First-principles data

Q: What does MACE-MPA-0 (machine-learned potential) give for AuSSeY (space group Cmm2, #35)?
A: The atomic volume is 23.1 Å3/atom.

Task: estimate the HSE06+D3 result for sulfur (space group Cmcm, #63) (at 4 GPa).
Answer: atomic volume 20.5 Å3/atom
Experiment gives S (Fddd) at ambient pressure a volume of 26.15 Å³/atom (293 K, diffraction).

Task: estimate the TPSS result for L12 Ni3Pd.
Answer: atomic volume 11.7 Å3/atom

Q: What does HISS give for Cu2HgS2SnTe2 (space group Fmm2, #42)?
A: The atomic volume is 25.5 Å3/atom.

Q: What does AIREBO (force field) give for carbon (space group Fd-3m, #227) ((110) in-plane biaxial strain of +2.4%)?
A: The atomic volume is 5.9 Å3/atom.
Measurements on unstrained C (Fd-3m) find a volume of 5.67 Å³/atom (diffraction).

Q: What does HSE06 hybrid DFT give for Al2Ru (space group Fddd, #70) ((100) in-plane biaxial strain of -0.5%)?
A: The atomic volume is 13.5 Å3/atom.

Q: What does DFT (PBEsol) give for AlAsGa4P4 (space group Imm2, #44) ((010) in-plane biaxial strain of +1.6%)?
A: The atomic volume is 21.2 Å3/atom.

Task: estimate the r2SCAN+rVV10 result for CuGe2MnY (space group I-4m2, #119) (-1.5% [110] uniaxial strain).
Answer: atomic volume 17.1 Å3/atom

Task: estimate the r2SCAN meta-GGA result for Cu3Au-type CdPt3 ((001) in-plane biaxial strain of +1.6%).
Answer: atomic volume 16.2 Å3/atom

Task: estimate the PET-OMat-S (machine-learned potential) result for MgCdNb2S7 (space group C2).
Answer: atomic volume 26.0 Å3/atom

Task: estimate the DFT (PBEsol) result for Ge2Ru (space group C2/m, #12) (at 20 GPa).
Answer: atomic volume 13.9 Å3/atom

Task: estimate the r2SCAN meta-GGA result for SrPbF6 (space group R-3).
Answer: atomic volume 13.5 Å3/atom
When SrPbF6 (P42/mmc) is measured, the volume is 15.20 Å³/atom (diffraction).

Q: What does SevenNet-0 (machine-learned potential) give for AsIn3O4 (space group P6_3, #173)?
A: The atomic volume is 21.7 Å3/atom.

Task: estimate the HSE06 hybrid DFT result for Cu2ScY (space group P4/mmm, #123).
Answer: atomic volume 19.2 Å3/atom

Q: What does HSE06 hybrid DFT give for ordered Cd0.5Zn0.5Se (space group R3m, #160) ((0001) in-plane biaxial strain of +2%)?
A: The atomic volume is 26.7 Å3/atom.

Q: What does r2SCAN meta-GGA give for AlIn6P7 (space group R3m, #160)?
A: The atomic volume is 25.0 Å3/atom.